First-principles data

Q: What does DFT-PBEsol give for tetragonal La₂NiSiO₆ (space group P4/mmm) (at 6 GPa)?
A: The magnetic moment per atom is 0.05 Bohr magnetons per atom.

Q: What does r2SCAN+rVV10 give for orthorhombic Mo₃ReS₈ (space group Pmm2)?
A: The atomic volume is 18.0 Å³ per atom.

Task: estimate the PBEsol+D3 result for tetragonal CuGaBS₄ (space group I4̄).
Answer: DOS near E_F (about ±0.2 eV) 0.493 states/eV per atom

Q: What does DFT-PBEsol give for rock-salt InN (space group Fm-3m)?
A: The atomic volume is 12.6 Å³ per atom.
In the lab, InN (P63mc) shows a volume of 15.39 Å³/atom (diffraction).

Task: estimate the DFT-PBEsol result for La6AlSn (space group P4/mmm).
Answer: DOS near E_F (about ±0.2 eV) 1.366 states/eV per atom

Q: What does DFT (LDA) give for tetragonal Ba₂TiSnO₆ (space group P4/mmm) (on the lattice of Sr2TiSnO6)?
A: The theoretical energy gap is 2.01 eV.

Task: estimate the WC result for rutile HfO₂ (space group P4₂/mnm).
Answer: theoretical E_g (direct) 3.841 eV
Measurements on HfO2 (monoclinic, P21/c) find a smallest direct gap of 5.61 eV (powder, 300 K, diffuse reflectance).

Q: What does PET-OMAD-S (machine-learned potential) give for monoclinic Pb₂Sn₂SeSTe₂ (space group Pm) (+0.5% biaxial strain in the (001) plane)?
A: The ΔE vs. the undeformed cell is 0.263 meV per atom and the mean in-plane stress σ_∥ (positive = tensile) is 0.291 GPa.

Q: What does PET-OMAD-S (machine-learned potential) give for orthorhombic Na₂KS₃ (space group Amm2) (+0.75% uniaxial strain along [100])?
A: The atomic volume is 24.8 Å³ per atom.

Task: estimate the EAM (force field) result for MoCo2 (space group Fd-3m) (+1.2% biaxial strain in the (001) plane).
Answer: ΔE vs. the undeformed cell 2.601 meV per atom and mean in-plane stress σ_∥ (positive = tensile) 2.625 GPa

Q: What does MACE-MPA-0 (machine-learned potential) give for orthorhombic TiW (space group Cmme)?
A: The lowest ω_opt(Γ) (< 0 if imaginary) is 41.84 cm⁻¹.

Q: What does DFT (LDA) give for monoclinic SnMoS₄ (space group Cm) (+1.6% uniaxial strain along [010], other dimensions held)?
A: The DOS near E_F (about ±0.2 eV) is 0.314 states/eV per atom, the ΔE vs. the undeformed cell is 2.210 meV per atom and the applied uniaxial stress (σ > 0 for tension) is 2.305 GPa.

Task: estimate the SevenNet-0 (machine-learned potential) result for SnCdTeSe (space group Cm).
Answer: formation energy per atom -0.40 eV per atom

Task: estimate the DFT-PBE result for rhombohedral CaCdC₂O₆ (space group R3̄).
Answer: harmonic mean of the directional hole effective masses 2.148 m0

Task: estimate the DFT-PBEsol result for cubic BaSrTi₂O₆ (space group Fm3̄m).
Answer: isotropic Poisson ratio (VRH) 0.236, v_L (polycrystal) 7.721 km/s, v_t (polycrystal) 4.540 km/s and Debye temperature (elastic) 651.0 K

Q: What does DFT-PBE give for monoclinic PtPd₂NiSi₄ (space group Pm) (+0.8% biaxial strain in the (100) plane)?
A: The a-axis length is 5.477 Å, the b-axis length is 3.516 Å, the unit-cell edge length c is 6.059 Å, the density is 8.240 g/cm^3, the ⟨d_NN⟩ is 2.400 Å and the minimum first-shell distance around Pt is 2.476 Å.

Task: estimate the DFT-r2SCAN result for rhombohedral Mo₂As₂O (space group R3̄m) (-1.5% uniaxial strain along [0001]).
Answer: a-axis length 4.250 Å, unit-cell edge length c 18.90 Å, density 6.026 g/cm^3, ⟨d_NN⟩ 2.113 Å, minimum first-shell distance around O 1.884 Å and maximum first-shell bond length around oxygen 1.884 Å

Q: What does PET-OMat-S (machine-learned potential) give for a sheet of SnW2S3Se3?
A: The formation energy per atom is -0.27 eV per atom.

Q: What does DFT-PBE give for orthorhombic Te₂Ta₂O₉ (space group Fdd2)?
A: The effective mass of electrons is 0.92 m0.

Q: What does MACE-MPA-0 (machine-learned potential) give for tetragonal Cs₃PdF₅ (space group P4/mbm)?
A: The atomic volume is 24.7 Å³ per atom.

Q: What does PET-OMAD-S (machine-learned potential) give for cubic In₄AsN₃ (space group P4̄3m)?
A: The atomic volume is 18.2 Å³ per atom.

Task: estimate the r2SCAN+rVV10 result for trigonal PbGe₂C (space group P3m1).
Answer: atomic volume 19.2 Å³ per atom

Task: estimate the PET-MAD-S 1.6 (machine-learned potential) result for LiZnP (space group F-43m).
Answer: atomic volume 15.5 Å³ per atom
Experiment gives LiZnP (F-43m) a volume of 16.08 Å³/atom (diffraction).

Q: What does DFT-PBEsol give for Gd2Au2GaP (space group P-6m2) (at 6 GPa)?
A: The magnetic moment per atom is 2.37 Bohr magnetons per atom.

Task: estimate the DFT-PBE result for β-K₂CO₃ (space group C2/c) (remark: doubtful).
Answer: harmonic mean of the directional hole effective masses 4.407 m0

Task: estimate the DFT (LDA) result for InAlO3 (space group C2/m).
Answer: effective mass of electrons 0.26 m0

Q: What does DFT-PBEsol give for orthorhombic Ba₂PbP₂ (space group Cmc2₁)?
A: The density is 5.781 g/cm^3, the ⟨d_NN⟩ is 2.903 Å, the a-axis length is 4.327 Å, the b-axis length is 20.41 Å, the unit-cell edge length c is 7.073 Å and the P-site bond distance averaged over the first neighbor shell is 2.721 Å.

Task: estimate the PBE0 result for HgTiO3 (space group R-3c).
Answer: theoretical energy gap 3.62 eV

Q: What does PET-OMat-S (machine-learned potential) give for alpha-ZrSi (+3% biaxial strain in the (001) plane, other dimensions held)?
A: The ΔE vs. the undeformed cell is 29.43 meV per atom and the mean in-plane stress σ_∥ (positive = tensile) is 8.333 GPa.

Q: What does DFT-PBE give for trigonal PbZnS₂ (space group P3m1) (remark: doubtful: the cell is unstable against strain in DFT)?
A: The C11 is 68.97 GPa, the C12 is 28.17 GPa, the C13 is 20.89 GPa, the C33 is 46.41 GPa and the C44 is -11.40 GPa.

Q: What does DFT-PBEsol give for shandite-type Rh₃Pb₂Se₂?
A: The DOS near E_F (about ±0.2 eV) is 0.485 states/eV per atom.

Task: estimate the DFT-PBE result for orthorhombic LuNbO₄ (space group Cmmm).
Answer: harmonic mean of the directional hole effective masses 3.129 m0